## copper tantalum telluride (Cu₃TaTe₄) (P4̄3m)
HSE06 results
computed E_g^dir: 2.28 eV
bandgap calculated with spin–orbit coupling (SOC): 1.66 eV

## Ni₃P₂Y (Pmmn)
r²SCAN results
E_f: -1.0 eV per atom

## orthorhombic europium manganite
r²SCAN results
E_f: -2.8 eV per atom

## Cu2MgSnSe4 (I-4)
the study of doping limits (r²SCAN, against HSE06's band edges) results
n-type doping limit (E_CBM − E_F): 0.26 eV
lowest Fermi level attainable by p-type doping, referenced to the VBM: 0.24 eV
minimum of the electron and hole doping limits: 0.24 eV

## lanthanum silver oxysulfide (LaAgOS) (P4/nmm)
r²SCAN results
volume: 19 Å3/atom
lab value: volume 18.53 Å³/atom (diffraction)

## NiSiV₆(201) surface (Pm3̄)
r²SCAN results
E_surf: 2.7 J m-2

## As₇In₈P(110) surface (F4̄3m)
the study of adsorption in HSE06+D4 (starting from r²SCAN+rVV10's structures) results
remark: on one of two sides that nearly tie
HSE06+D4 adsorption energy of oxygen: 0.95 eV
HSE06+D4 adsorption energy of sulfur: 0.13 eV
E_ads(O) − E_ads(S) (HSE06+D4): 0.829 eV

## Al₇Cu₁₆Zr₆ (Fm3̄m)
r²SCAN results
bulk elastic modulus: 143 GPa

## Au₃₁NaS₁₆(112̄0) surface (R3̄m)
r²SCAN results
remark: perhaps lowered by a distortion
E_surf: 0.5 J m-2

## CrB-type scandium monosilicide(111) surface
r²SCAN results
vacuum work function: 4.1 eV

## beta-Y2Si2O7 (C2/m)
an optimally tuned hybrid (PBE-based, with a spin-orbit correction) results
computed difference between the minimum direct gap and the fundamental gap with the optimally tuned hybrid functional: 0.00 eV

## Al₂GeTe (I4̄2d)
the study of doping limits (r²SCAN+rVV10, against HSE06's band edges) results
n-type doping limit (E_CBM − E_F): 0.26 eV
lowest Fermi level attainable by p-type doping, referenced to the VBM: 0.22 eV

## Li₅Ni₉P₇ (P6̄)
r²SCAN results
density: 5.16 g/cm³
decomposition energy (negative if stable): -6 meV/atom
E_coh per atom: 4.18 eV per atom
DOS at the Fermi level: 0.32 per eV per atom

## Cu₃La₃Pd₂(010) surface (Cmcm)
RPBE results
oxygen adsorption energy calculated with the RPBE functional: -2.11 eV
OOH adsorption energy using the revised PBE functional of Hammer, Hansen and Nørskov: 1.84 eV
relative adsorption energy E_ad(O) − E_ad(OOH) at the RPBE level: -3.95 eV

## Ba₈O₁₆Sn₇Zn (Cm)
r²SCANh results
E_f: -2.2 eV per atom

## melilite-type Ba₂Ge₂OS₆Zn
r²SCAN results
E_f: -1.5 eV per atom